Computed values

When Au4InSb (F-43m) is calculated with r2SCAN, the E_form is 0.03 eV per atom. When ordered Hf₀.₆Zr₀.₄S₁.₂Te₀.₈ (Cm) is calculated with BEEF-vdW (remark: doubtful: it includes the strain energy of another functional's geometry), the E_form is -1.29 eV per atom. We ran PBEsol on BaIn (Cmcm) and found that its E_form is -0.47 eV per atom. When TaMo3ReS10 (Cm) is calculated with rVV10, the E_form is -0.94 eV per atom. When As₂CoLaRh (P4/nmm) is calculated with WC (remark: doubtful: it includes the strain energy of another functional's geometry), the E_form is -0.93 eV per atom. We ran r2SCAN on AsSr₂ (I4/mmm) and found that its E_form is -1.06 eV per atom. When SnTe₈TiZr₂ (C2/m) is calculated with PET-MAD-S 1.6 (machine-learned potential) (remark: doubtful: it includes the strain energy of another functional's geometry), the E_form is -0.76 eV per atom. When RbVBr3 (P63/mmc) is calculated with r2SCAN, the E_form is -1.70 eV per atom. We ran HSE06 on BeCd₄Te₆Zn (Cm) and found that its E_form is -0.56 eV per atom. When VW (P4/nmm) is calculated with r2SCAN, the E_form is -0.07 eV per atom. When Sc4ZrNi5 (P4/mmm) is calculated with MACE-MPA-0 (machine-learned potential), the E_form is -0.47 eV per atom. When Ga₃GdPd₂ (P6/mmm) is calculated with PBEsol, the E_form is -0.78 eV per atom. When S₃ScY (Cmcm) is calculated with PBEsol, the E_form is -2.08 eV per atom. We ran r2SCAN on Fe₂GaIrRuTi₂Zn (I2₁2₁2₁) (remark: doubtful: it includes the strain energy of another functional's geometry) and found that its E_form is -0.40 eV per atom. We ran r²SCAN+rVV10 on MoSe₈Ti₂Zr (C2/m) and found that its E_form is -1.14 eV per atom. We ran optB86b-vdW on CdGe₂Mn₂Re (Cccm) (remark: doubtful: it includes the strain energy of another functional's geometry) and found that its E_form is 0.23 eV per atom. We ran HSE06 on Ba2SrAu3O6 (C2/m) and found that its E_form is -1.23 eV per atom. When ordered AlP₀.₄As₀.₂Sb₀.₄ (R3m) is calculated with MACE-MPA-0 (machine-learned potential), the E_form is -0.35 eV per atom. When Al₇Au₂Y₃ (R3̄m) is calculated with WC (remark: doubtful: it includes the strain energy of another functional's geometry), the E_form is -0.63 eV per atom. We ran HSE06 on SnPb5SeTe5 (Pm) and found that its E_form is -0.45 eV per atom. When SnTaW₂ (Ama2) is calculated with r²SCAN-L, the E_form is 0.19 eV per atom. When AgO₈ScTe₂ (Cmmm) is calculated with PBEsol, the E_form is -1.40 eV per atom. When O₃PRb (P2₁/c) is calculated with r2SCAN, the E_form is -2.45 eV per atom. Experiment gives it a formation enthalpy of -1237 kJ/mol (298.15 K, National Bureau of Standards evaluation of decomposition pressures). When Hf₃N₇Ti₂Zr₂ (C2/m) is calculated with r2SCAN, the E_form is -1.89 eV per atom. We ran PBEsol on ordered Hf₁.₅Zr₀.₅V₂C₃N (Pm) and found that its E_form is -0.94 eV per atom. We ran PET-OMat-S (machine-learned potential) on Cu₁₃Ni₂ (P1̄) and found that its E_form is 0.00 eV per atom. When IrLa₂Pd (P4/mmm) is calculated with r2SCAN, the E_form is -0.75 eV per atom. When MnSe₃Sn₄Te₂ (Cm) is calculated with r2SCAN, the E_form is -0.39 eV per atom. We ran SCAN on Y6TaNbO14 (C2) (remark: doubtful: it includes the strain energy of another functional's geometry) and found that its E_form is -3.74 eV per atom. When Co₅Ta₆W (Immm) is calculated with r2SCAN (remark: not the ground state; doubtful: it includes the strain energy of another functional's geometry), the E_form is -0.16 eV per atom. When CoCuIn₃ (P3m1) is calculated with PBEsol, the E_form is -0.02 eV per atom. We ran TM on PoTi (P6₃/mmc) (remark: doubtful: it includes the strain energy of another functional's geometry) and found that its E_form is -0.24 eV per atom.